Computed values

Crystal  Symmetry  System  Functional  Computed band gap [eV]  experiment
(100)-oriented CaSrO$_{4}$ surface  I422  7.3-Å-thick slab  PBE0@PBE  4.65  -
zabuyelite (dilithium carbonate)  C2/c  (001) face, 8.7-Å-thick slab  HSE06@PBE  6.73  bulk Li2CO3 (C2/c): optical gap 7.5 eV (roughly, between 7.1 and 7.6 eV by the onset's assumed shape, at 295 K, by reflection electron energy loss spectroscopy)
(100)-oriented WAlBi surface  I4mm  3.5-Å-thick slab  GGA-PBE  0.00  -
CuAgInSn  P3m1  -  revPBE  0.00  -
hcp yttrium  P6$_{3}$/mmc  -  GGA-PBE  0.00  band gap 0 eV (α, a metal, no gap)
C$_{2}$Si  P3m1  -  SCAN  1.62  -
MoSeS  -  sheet  HSE06@PBE  2.04  -
(11-20)-oriented Sc$_{3}$AlN$_{4}$ surface  R-3m  4.6-Å-thick slab  HSE  0.93  -
(001)-oriented clinopyroxene magnesium metagermanate surface  C2/c  5.1-Å-thick slab  PBE0@PBE  5.35  bulk MgGeO3 (Pbca): optical gap 5.68 eV (polycrystal, 295 K, diffuse reflectance)
GaAlN2  P3m1  (11-20) surface, 9.4 Å film  DFT-LDA  2.35  -
LiSbTe$_{2}$  P-3m1  -  HSE06@PBE  0.96  -
(010)-oriented Pb$_{4}$SnS$_{3}$Te$_{2}$ surface  I4mm  12.5-Å-thick slab  GGA-PBE  0.49  -
(100)-oriented GeSiO$_{4}$ surface  Cmmm  6.1-Å-thick slab  PBE0@PBE  6.05  -
InBAlAs₃  Imm2  -  HSE  0.95  -
GeSn$_{3}$Si$_{2}$N$_{8}$  Pm  -  HSE06@PBE  2.66  -
GaAl$_{4}$P$_{3}$As$_{2}$  Imm2  -  PBE0@PBE  2.74  -
FeAl$_{2}$F$_{9}$  P-3m1  -  HSE03  4.92  -
Hg$_{2}$Ba$_{4}$CoCuO$_{8}$  I4/mmm  -  WC  0.00  -
RuCuAl2  Cmme  -  GGA-PBEsol  0.00  -
Ca$_{2}$SiCO$_{6}$  R32  -  PBE0@PBE  6.37  -
rhombohedral boron nitride  -  -  DFT-LDA  3.91  optical gap 5.95 eV (3-layer polytype, 8 K, micro-photoluminescence)
CdMgCl4  C2/m  sheet, 2 layers  PBE0  6.26  -
Na$_{4}$OBr$_{2}$  I4/mmm  -  HSE06@PBE  3.81  -
(11-20)-oriented PtTe surface  R-3m  6.0-Å-thick slab  PW91  0.00  bulk PtTe (R-3m): band gap 0 eV (a metal, no gap)